Calculated properties

compound, space group, case, theory, remark, calculated E_gap [eV], expt.
Zr₂AuAl, I4/mmm, -, r2SCAN+SOC, -, 0.00, -
K₂BaMnV₂O₈, P3̄m1, -, hybrid DFT (HSE06), -, 4.26, -
rock-salt CaO, Fm-3m, "-3.6% biaxial strain in the (110) plane, other dimensions held", HSE12, -, 5.70, "unstrained CaO (Fm-3m): band gap = 6.9 eV (direct, from optical data)"
ScTiPbN, P6̄m2, -, DFT (r2SCAN), -, 0.00, -
Fe₂CuPdTe₈, C2/m, -, hybrid DFT (HSE06), -, 0.00, -
LiSc₂BiO₆, R3, under biaxial strain of -0.75% in the (0001) plane, r2SCAN+rVV10+SOC, -, 2.78, -
Ce₂N₂Cl₅, Cmmm, 2 GPa, OFR2, -, 0.00, -
La₄Ti₃O₁₂, R3̄, -, GW (G₀W₀@HSE06), -, 4.98, "band gap = 3.9 eV (powder, diffuse reflectance)"
Ga₃BPAs₂Sb, P1, -, HSE12s, -, 1.11, -
CdIn₂SiO₆, R3, uniaxially strained by +3% along [0001], hybrid DFT (HSE06), -, 2.85, -
Ba₂MnSe₄, Fmmm, uniaxially strained by -1% along [100], DFT-PBEsol, not the ground state, 0.00, -
Ti₂ZrSe₅Te, P3m1, under biaxial strain of -1.5% in the (0001) plane, DFT (LDA), -, 0.00, -
Ta₄W₅, I4/mmm, -, hybrid DFT (HSE06), -, 0.00, -
Sn₅Si₁₀C, P3m1, -, SCAN, -, 0.00, -
GaAlB₆N₈, Pmm2, 1 GPa, DFT (LDA), -, 2.25, -
Pt₄Se, P4̄2₁c, -, hybrid DFT (HSE06), -, 0.00, -